With r2SCAN, we obtain for TiNbCu4 (space group Amm2) a V/N of 13 A^3/atom.
Calculations on WHfSSe3 (space group P3m1) with rev-vdW-DF2 yield a V/N of 22 A^3/atom.
Calculations on Ag6InSn (space group P4/mmm, no. 123) with PET-OMAD-S (machine-learned potential) yield a V/N of 18 A^3/atom.
With PET-OMat-S (machine-learned potential), we obtain for TiMo (space group R-3m, no. 166) (at 6 GPa) a V/N of 16 A^3/atom.
Calculations on GaAlP2 (space group P3m1, no. 156) with GFN1-xTB (tight binding) yield a V/N of 22 A^3/atom.
With GFN1-xTB (tight binding), we obtain for Ge8Si7C (space group Cm) (at 2 GPa) a V/N of 21 A^3/atom.
Calculations on HfPtSi (space group F-43m, no. 216) with LDA yield a V/N of 18 A^3/atom. As measured, HfPtSi (Pnma) has a volume of 15.91 Å³/atom (diffraction).
With PBE, we obtain for Hf3Nb3Al2C4 (space group P-3m1) (+1.5% uniaxial strain along [0001]) a V/N of 15 A^3/atom.